Simulation summary

formula & space group & case & functional & remark & result & experimental value \\
\hline
cubic strontium gold phosphide (Sr₂AuP) & Fm-3m, no. 225 & - & r2SCAN & without LO-TO splitting & ω_max(Γ) 152 1/cm & - \\
hexagonal strontium copper arsenide (SrCuAs) & P6₃/mmc, no. 194 & - & r²SCAN+rVV10 & - & formation enthalpy -0.95 eV/atom & - \\
orthorhombic B₂S₃ & Cmc2₁, no. 36 & uniaxial strain ε = -0.5% along [100] & PBEsol & without LO-TO splitting & ω_max(Γ) 720 1/cm & - \\
rhombohedral Ga₇P₂AsSb₄ & R3m, no. 160 & - & r²SCAN0 & - & calculated energy gap 0.77 eV & - \\
hexagonal HfSiO₄ & P6₃mc, no. 186 & - & MACE-MPA-0 (machine-learned potential) & - & cell volume per atom 23.4 Å³ per atom & HfSiO4 (I41/amd): volume 10.73 Å³/atom (diffraction) \\
cubic strontium germanide (Sr₂Ge) & Fm-3m, no. 225 & - & PET-OMat-S (machine-learned potential) & - & lattice thermal conductivity (κ_xx + κ_yy + κ_zz)/3 at room temperature 3.492 W m-1 K-1; isotopically pure lattice thermal conductivity κ_pure at room temperature, averaged over x, y and z 3.526 W m-1 K-1 & - \\
Mg3AgAl3Ge2 & P-62m & - & WC & doubtful: it includes the strain energy of another functional's geometry & formation enthalpy -0.18 eV/atom & - \\
rhombohedral Cd₃Zn₂S₄Se & R3m, no. 160 & - & HSE06 & - & lattice parameter along the a axis 4.053 Å; unit-cell parameter c 50.30 Å; crystal density 4.702 g/cc; average nearest-neighbor distance ⟨d_NN⟩ 2.450 Å; shortest center-to-vertex distance in the Zn coordination polyhedron 2.340 Å; longest Zn bond length in the first coordination shell 2.440 Å & - \\
rhombohedral HfTeH₂ & R3m, no. 160 & - & PBEsol+D3(BJ)+SOC & - & calculated energy gap 0.00 eV & - \\
tetragonal calcium silver indium selenide (Ca₂AgInSe₄) & I-42m, no. 121 & - & PET-OMAD-S (machine-learned potential) & - & lowest optical-branch frequency at the BZ center (negative for an imaginary mode) 40.28 1/cm; lattice thermal conductivity (κ_xx + κ_yy + κ_zz)/3 at room temperature 0.673 W m-1 K-1; lattice thermal conductivity perpendicular to the c axis at room temperature 0.792 W m-1 K-1; c-axis lattice thermal conductivity at room temperature 0.436 W m-1 K-1; isotopically pure lattice thermal conductivity κ_pure at room temperature, averaged over x, y and z 0.674 W m-1 K-1 & - \\
hexagonal intermetallic LuAlSn & P-6m2, no. 187 & - & PET-OMat-S (machine-learned potential) & - & cell volume per atom 22.5 Å³ per atom & - \\
cubic Nb₃Sn & - & - & RPA@r²SCAN & - & formation enthalpy -0.26 eV/atom & NbSn0.3333 (alloy, Pm-3n): formation enthalpy -21.59 kJ/mol (298 K, Knudsen effusion mass spectrometry at high temperature) \\